DFT results

crystal	space group	case	theory	remark	result	experiment
FE ZrO2(001) (Pca2_1) between Si-terminated NiSi2(001) plates with no voltage across them	-	single-domain film of 8 cation layers, abrupt interfaces, fluorite NiSi2 coherently strained to the film, cubic fluorite as the polarization reference	self-consistent HSE06 on r2SCAN+rVV10 geometries	the same calculation in HSE06 missed its lab check; the electrode is strained by up to 5.8%; an electrode reconstructed; a hybrid is unreliable in the metal	Φn (P pointing away from the interface) 1.59 eV; electron SBH at the interface on the head side of the polarization vector 1.30 eV; p-type SBH (polarization away from the interface) 3.92 eV; φBp at the interface where P points from the film into the electrode 4.21 eV	-
(111) surface of silicon with every outermost atom terminated by a single bromine atom	-	etch step (*Si)3SiBr + H2O(g) → (*Si)2SiBr(OH) + *SiH (H2O breaking the Si-Si back bond), 1.15 nm² supercell	r2SCAN+rVV10	-	Si-O distance at the transition state (a bond that the reaction forms) 1.72 Å; Si-H distance at the transition state (a bond that the reaction forms) 1.75 Å; scissile O–H bond length in the transition structure 1.11 angstrom; scissile Si–Si bond length in the transition-state geometry 3.42 angstrom; lower limit for the imaginary reaction-coordinate frequency of the activated complex 338 cm^-1	-
amorphous SiO2 with 4.1 OH/nm²	-	reaction O-[C6H15Si]* + MoCl5 → O-MoCl4* + [C6H15Si]Cl at a full inhibitor layer of butyl(dimethylamino)dimethylsilane (bound by SiMe2(nBu)(NMe2) + H* → SiC6H15* + C2H7N; 2.1 per nm²), less one molecule per cell,, 1.45 nm² periodic slab, gas held at 10 Pa	transition-state theory on HSE06-D3(BJ)//r2SCAN+rVV10	not checked against measurements; one patch of a glass that a learned potential made; the slab has a lower form; with estimated vibrations	log10 of the rate constant from the adsorbed state in s⁻¹ at 400 °C -4.9	-
gamma''-NbNi3	I4/mmm	r²SCAN geometry	LAK	-	specific Sharvin conductance, (001) plane 0.498 ×10¹⁵ S/m²; specific Sharvin conductance, (100) plane 0.562 ×10¹⁵ S/m²; specific Sharvin conductance, (110) plane 0.614 ×10¹⁵ S/m²; specific Sharvin conductance, (101) plane 0.551 ×10¹⁵ S/m²; specific Sharvin conductance, (111) plane 0.599 ×10¹⁵ S/m²	-
low-density non-crystalline InGaZnO4 (mass density 4.75 g/cm³)	-	Zn atom (neighbours O at 1.94, 1.98, 1.99 and 2.44 Å; H at 1.78 Å; nearest metal Ga at 2.92 Å; 1.78 Å from the defect) at an O vacancy holding two H (charge 0; as two H on metals; the missing O was bonded to 2 In and 1 Zn; nearest metals In at 2.1 Å, In at 2.5 Å, Zn at 2.5 Å, Zn at 2.6 Å and Zn at 3.7 Å)	r2SCAN ΔSCF	not checked against measurements; a learned potential made the glass	Zn 2p core-level binding energy shift relative to the Zn average in the defect-free film 0.40 eV	-
cubic Co4SnSb12	Im-3	r²SCAN geometry	r2SCAN+SOC	-	average Fermi velocity 4.53 ×10⁵ m/s	-
the Σ13 (320)[001] symmetric tilt grain boundary in rock-salt TiN	-	-	PBEsol + Landauer transport	the same calculation in r2SCAN missed its lab check on pure metals' clean boundaries	areal resistance 1.03 fΩ m²; ⟨R⟩, average electron reflection probability 56.2 %; specific Landauer conductance (per unit area) 0.5452 ×10¹⁵ S/m²	-
Mo(NtBu)2(NMe2)2 adsorbed on bare Mo(110)	-	molecular adsorption, coverage 0.65 nm⁻²	vdW-DF2	the same calculation in r2SCAN+rVV10 missed its lab check; at best metastable, as a reacted form is lower in r2SCAN+rVV10	Ead (negative values indicate attraction to the surface) -2.61 eV	-
V3B4	Immm	-	RPBE	-	a 2.994 angstrom; unit-cell parameter b 3.0602 angstrom; cell length c 13.2782 angstrom	a = 2.982, b = 3.06, c = 13.225 Å (295 K, diffraction, on the paper's own axes)
the gas-phase reaction SnCl2(NH3) → SnCl2 + NH3	-	-	ωB97M(2)//PBE0-D3(BJ)	not checked against measurements	enthalpy of bond dissociation at 298 K 88.4 kJ mol⁻¹	-
gas-phase DEA reaction GeH2(OH)2 + e⁻ → GeH(OH)2⁻ + H	-	-	r2SCAN-D4//ωB97X-D3(BJ)	not checked against measurements	thermochemical threshold Eth(0 K) 1.54 eV	-
interstitial F at the coincidence interface of tetragonal MoSi2(110) with β-Si3N4(0001)	-	solute coverage 1 atom per 0.53 nm², 3:1 coincidence cell, 29.9° rotation, Si3N4 strained 3.1% and 2.8%	r2SCAN meta-GGA	not checked against measurements; an idealized interface, with no sites tried inside the Si3N4	segregation energy for the energetically preferred site, interstitial solute in bulk MoSi2 as reference (negative = stable segregation) -5.20 eV	-